{"formula": "T′-CuNd2O4", "sg": "I4/mmm", "xc": "revPBE", "volume per atom [Å³ per atom]": 14, "observed": "volume 13.57 Å³/atom (293 K, diffraction)"}
{"formula": "δ-AsNaSe2", "xc": "r2SCAN-L", "volume per atom [Å³ per atom]": 27, "observed": "volume 26.13 Å³/atom (diffraction)"}
{"formula": "IrZr", "sg": "Pm-3m", "xc": "r2SCAN0", "volume per atom [Å³ per atom]": 18, "observed": "volume 18.26 Å³/atom (diffraction)"}
{"formula": "L12 Pt3Sc", "xc": "vdW-DF2", "volume per atom [Å³ per atom]": 18, "observed": "volume 15.50 Å³/atom (diffraction)"}
{"formula": "FeB-type TiSi", "sg": "Pnma", "xc": "r2SCAN-L", "volume per atom [Å³ per atom]": 15}
{"formula": "Cl4Cs2Hg", "sg": "Pnma", "xc": "BLYP", "volume per atom [Å³ per atom]": 43, "observed": "volume 35.38 Å³/atom (diffraction)"}
{"formula": "In3La", "sg": "Pm-3m", "xc": "r2SCAN+D3", "volume per atom [Å³ per atom]": 27}
{"formula": "ClF6Na3Sn2", "sg": "R-3c", "xc": "r2SCAN+rVV10", "volume per atom [Å³ per atom]": 16}